Compound  Space group  System  Functional  Remark  Result  measured
L12 PdCu3  Pm-3m  -  EAM (force field)  -  bulk modulus B 123 GPa  -
tetragonal ordered InSb0.25As0.75  I-42m  -  r²SCAN+SOC  doubtful: it includes the strain energy of another functional's geometry  mixing energy relative to InSb and InAs in the I-4m2 structure 8.015 meV per atom  -
orthorhombic strontium monosilicide (100) surface  Cmcm  4.7 Å thick film  PBE+D4  doubtful: it includes the strain energy of another functional's geometry  specific surface energy 0.93 J m⁻²  -
InGa2Sb3  Cm  (010) surface, 13.5 Å film  r2SCAN  -  calculated minimum vertical band gap 0.870 eV  -
trigonal Ge6Si5Sn  P3m1  -  r2SCAN  -  calculated occupied-unoccupied gap 0.000 eV  -
monoclinic AgHfRbTe3  P2_1/m  -  LDA  doubtful: the gap is so narrow that the bands may be crossed or inverted  calculated band gap 0.13 eV  -
rhombohedral chromium tribromide  -  2D slab, 1L  LAK  -  largest single-site spin moment (m_max) 3.030 Bohr magnetons  -
tetragonal calcium tungstate (001) surface  -  8.6 Å thick film  HSE06@PBE  -  conduction band minimum below the vacuum level 3.05 eV  -
orthorhombic ordered In0.5Ga0.5As0.75Sb0.25  Amm2  -  r2SCAN  -  atomic volume 27.1 A^3/atom  -
Co2Au2In3Al3  Pm  -  PET-OMat-S (machine-learned potential)  -  E_form -0.19 eV atom⁻¹  -
orthorhombic GeSc2Se2Te2 (100) surface  Imm2  8.6 Å thick film  rVV10  -  E_vac − E_VBM 4.74 eV  -
tetragonal GeSiW (110) surface  I4mm  11.5 Å thick film  PW91  -  DOS within ~0.2 eV of EF 0.614 states/eV per atom  -
trigonal lithium hexafluorostannate (10-10) surface  P-31m  8.7 Å thick film  r²SCAN+D3(BJ)  -  E_vac − E_VBM 9.34 eV  -
HfPd2  -  thin (110)-oriented layer, roughly 10 angstroms thick  PBEsol  -  workfunction 4.41 eV  -
hexagonal tungsten mononitride (10-10) surface  P6_3mc  5.1 Å thick film  SevenNet-l3i5 (machine-learned potential)  -  specific surface energy 1.19 J m⁻²  -
trigonal CoNiRu (11-20) surface  P3m1  5.1 Å thick film  PBEsol  -  DOS within ~0.2 eV of EF 1.690 states/eV per atom; spin polarization P close to the Fermi level -19.10 %; largest single-site spin moment (m_max) 1.711 Bohr magnetons  -
cubic Cu3Ru  Pm-3m  -  r2SCAN  doubtful: it includes the strain energy of another functional's geometry  E_form 0.29 eV atom⁻¹  -
monoclinic Al2CHf6N  C2/m  neutral aluminum-on-hafnium antisite defect (Al_Hf) (next to 1 C and 1 N), supercell of 30 atoms  r²SCAN+D3(BJ)  -  DOS within ~0.4 eV of EF 0.489 states/eV per atom  -
monoclinic MoNbS4  Cm  2D slab, 1L  revPBE  -  workfunction 5.93 eV  -
trigonal tantalum digermanide  P3_212  neutral tantalum-on-germanium antisite defect (Ta_Ge), 27-atom supercell, Ge-rich conditions  PET-MAD-S 1.6 (machine-learned potential)  -  defect formation enthalpy ΔHf 1.59 eV  -
Heusler MnCo2Si  Fm-3m  neutral Si vacancy, 32-atom cell  LDA  -  DOS within ~0.4 eV of EF 0.551 states/eV per atom; spin polarization P close to the Fermi level 51.54 %; net spin magnetisation per cell 36 Bohr magnetons; largest single-site spin moment (m_max) 2.681 Bohr magnetons  -
CuPt-ordered Al0.5Ga0.5As (11-20) surface  R3m  12.2 Å thick film  WC  doubtful: it includes the strain energy of another functional's geometry  specific surface energy 0.77 J m⁻²  -
orthorhombic boron nitride  Fmm2  2D slab, 3 monolayers  non-SCC DFTB+LJ (tight binding)  -  hole effective mass (harmonic mean over directions) 0.652 m₀  -
hexagonal Au2Ba  P6/mmm  -  PET-OMat-S (machine-learned potential)  -  atomic volume 29.4 A^3/atom  volume 27.44 Å³/atom (diffraction)
tetragonal As2FeNiRb (100) surface  I-4m2  3.8 Å thick film  PBE  doubtful  nearest-neighbor distance averaged over all atoms 2.537 angstrom; separation of the film's two opposite outermost atomic planes 3.063 angstrom; minimum nearest-neighbour distance 2.240 angstrom  -
CsCl  -  (001) film, about 14 Å thick, with Tl for the outermost Cs  optB88-vdW  doubtful  conduction band minimum below the vacuum level 4.51 eV  -
orthorhombic N3Sc2Y (010) surface  Immm  4.6 Å thick film  PBE  -  calculated band gap 0.51 eV  -
tetragonal AgCuIn4  I422  neutral copper-site vacancy (V_Cu), supercell of 24 atoms  r2SCAN  -  DOS within ~0.4 eV of EF 0.397 states/eV per atom  -
trigonal Cd4Hg2SSe5  P3m1  tellurium at the selenium position (Te_Se) (site 5 of 5), 1 out of 15  r2SCAN  -  lattice parameter along the a axis 4.342 angstrom; c 21.25 angstrom; mean dopant-site bond length (CN = 4) 2.799 angstrom; change in average atomic volume 1.074 %  -
orthorhombic AgAs2CuS2 (100) surface  Pmn2_1  7.8 Å thick film  PBE  -  nearest-neighbor distance averaged over all atoms 2.303 angstrom; separation of the film's two opposite outermost atomic planes 6.366 angstrom; minimum nearest-neighbour distance 2.231 angstrom  -
TiSe  P63/mmc  (10-10) surface, 11.6 Å film  PBEsol  -  workfunction 3.95 eV  -
monoclinic ordered Ga0.8Al0.2Sb  Cm  neutral antimony-on-gallium antisite defect (Sb_Ga) (site 3 of 4), 30-atom supercell, referenced to the pure elements  r2SCAN  doubtful: it includes the strain energy of another functional's geometry  defect formation enthalpy ΔHf 1.80 eV  -